Calculated properties

DFT (PBEsol) gives NaMnAs in P4/nmm, No. 129 ((110) biaxial strain, ε = +1.2%) a largest spin moment on one atom of 3.350 μB, an energy relative to the unstrained cell of 1.379 meV/atom and a mean in-plane stress, positive in tension of 1.026 GPa. Measurements on unstrained NaMnAs (PbFCl type, P4/nmm) find an ordered moment of 4.01 μB (for Mn, extrapolated to 0 K).
DFT (PBE) gives YGa<sub>3</sub>N<sub>4</sub> in P-6m2, No. 187 (remark: doubtful) a density of states within about 0.2 eV of the Fermi level of 0.015 states/eV per atom.
PET-MAD-S 1.6 (machine-learned potential) predicts that MgCd3S2Se2 in P3m1 (remark: without LO-TO splitting) has a top optical phonon of 359 cm-1.
EAM (force field) predicts that Co<sub>2</sub>NiCu in R3m, No. 160 ((10-10) biaxial strain, ε = +1.6%) has an energy relative to the unstrained cell of 4.463 meV/atom and a mean in-plane stress, positive in tension of 3.828 GPa.
DFT (PBEsol) predicts that TiRu in Pm-3m, No. 221 (constrained to the VRu lattice) has a density of states within about 0.2 eV of the Fermi level of 0.260 states/eV per atom, a mean Fermi velocity of 7.511 10⁵ m/s, a Drude plasma energy (mean over directions) of 5.552 eV and a resistivity times mean free path, ρλ (mean over directions) of 12.55 10⁻¹⁶ Ω m².
r2SCAN meta-GGA predicts that zinc-blende niobium(III) nitride in F-43m, No. 216 (remark: doubtful: it includes the strain energy of another functional's geometry) has an energy relative to the rocksalt structure of 221.2 meV/atom.
PBE+U predicts that Eu2Au5C4 in Fmmm has an energy of formation of 0.94 eV/atom.
MACE-MPA-0 (machine-learned potential) predicts that CoPd<sub>3</sub>Si<sub>4</sub> in Pm, No. 6 has a bulk modulus of 156 GPa.
DFT (PBE) gives K<sub>4</sub>ZnPAs in R3m, No. 160 a lowest optical phonon at the zone centre (negative if imaginary) of 43.48 cm⁻¹.
optB88-vdW gives ZrNbN<sub>2</sub> in I4<sub>1</sub>/amd, No. 141 a density of states at the Fermi level of 0.432 states/eV per atom.
PET-OMAD-S (machine-learned potential) predicts that HgGeNAs in P3m1 (remark: without LO-TO splitting) has a top optical phonon of 661 cm-1.
DFT (PBEsol) gives Cu2AsBr in P3m1, No. 156 a density of states within about 0.2 eV of the Fermi level of 0.323 states/eV per atom and a mean Fermi velocity of 5.406 10⁵ m/s.
WC gives rock-salt magnesium monoxide a bulk modulus of 145 GPa. As measured, it has a bulk modulus of 161.6 GPa (rocksalt, single crystal, ultrasonic resonance).
WC gives NbRhCoAg in Pmmm (+3% biaxial strain in the (001) plane, other dimensions held) a calculated band gap of 0.00 eV.
r2SCAN meta-GGA predicts that Ag<sub>2</sub>KInF<sub>6</sub> in Fm-3m, No. 225 has an energy of formation of -2.00 eV/atom.
r²SCAN+D3(BJ) gives ordered NbS<sub>1.5</sub>Se<sub>0.5</sub> in P3m1, No. 156 a volume of 20.2 Å³/atom.
PET-OMat-S (machine-learned potential) gives Pb<sub>2</sub>ScVO<sub>6</sub> in P4/mmm, No. 123 (remark: without LO-TO splitting) a top optical phonon of 704 cm-1.
r2SCAN meta-GGA gives GaAl<sub>4</sub>PAs<sub>4</sub> in R3m, No. 160 ((0001) biaxial strain, ε = -2%) a volume of 21.7 Å³/atom.
DFT (PBE) gives monoclinic Cr<sub>3</sub>Te<sub>4</sub> ((010) biaxial strain, ε = -3%) a volume of 23.8 Å³/atom.
PET-OMat-S (machine-learned potential) gives ordered AlAs<sub>0.625</sub>Sb<sub>0.375</sub> in Cm, No. 8 (remark: without LO-TO splitting) a top optical phonon of 360 cm-1.
r2SCAN meta-GGA gives 1T-palladium ditelluride a volume of 25.1 Å³/atom. As measured, PdTe2 (P-3m1) has a volume of 23.90 Å³/atom (113 K, diffraction).
PBE+U gives Ag<sub>4</sub>MnAuO<sub>5</sub> in Cmcm, No. 63 a volume of 14.8 Å³/atom.
DFT (PBE) predicts that 3C-carborundum has a bulk modulus of 214 GPa. In the lab, SiC (F-43m) shows a bulk modulus of 225 GPa (zinc blende (3C, beta), quoted earlier experiment).
DFT (PBE) gives tungsten(IV) sulfide in P6<sub>3</sub>/mmc, No. 194 (uniaxial strain ε = -1.2% along [11-20]) a calculated band gap of 0.88 eV. As measured, WS2 (layered van der Waals crystal, P63/mmc) has a band gap of 1.4 eV (300 K, ionic liquid-gated ambipolar transistor transfer curves).
r2SCAN meta-GGA predicts that AlNbCo6 in P4/mmm has a density of states within about 0.2 eV of the Fermi level of 0.792 states/eV per atom, a spin polarisation near the Fermi level of -83.25 % and a largest spin moment on one atom of 1.544 μB.
r2SCAN meta-GGA gives ThRh<sub>2</sub> in P6<sub>3</sub>/mmc, No. 194 (pressurized to 3 GPa) a volume of 18.6 Å³/atom. Experimentally, ThRh2 (P63/mmc) at ambient pressure has a volume of 18.09 Å³/atom (diffraction).
MACE-MPA-0 (machine-learned potential) predicts that half-Heusler YAuSn has a volume of 25.6 Å³/atom. As measured, YAuSn (P63mc) has a volume of 22.87 Å³/atom (diffraction).
DFT (PBE) gives Pb<sub>2</sub>SrIrO<sub>6</sub> in Fm-3m, No. 225 a density of states within about 0.2 eV of the Fermi level of 0.590 states/eV per atom.
vdW-DF2 gives ordered InP<sub>0.25</sub>Sb<sub>0.75</sub> in P3m1, No. 156 ((0001) biaxial strain, ε = -0.8%) a density of states within about 0.2 eV of the Fermi level of 0.090 states/eV per atom, an energy relative to the unstrained cell of 1.124 meV/atom and a mean in-plane stress, positive in tension of -0.559 GPa.
DFT (PBEsol) predicts that theta-Al2Cu in I4/mcm (at 9 GPa) has a volume of 13.5 Å³/atom. When Al2Cu (I4/mcm) at ambient pressure is measured, the volume is 14.96 Å³/atom (diffraction).
DFT (PBEsol) gives CrTiCN in Cm, No. 8 (pressurized to 3 GPa) a calculated band gap of 0.00 eV.
DFT (PBEsol) gives RuFe<sub>6</sub> in C2/m, No. 12 (uniaxial strain ε = -1.5% along [010]) a net moment of 2.00 μB/atom.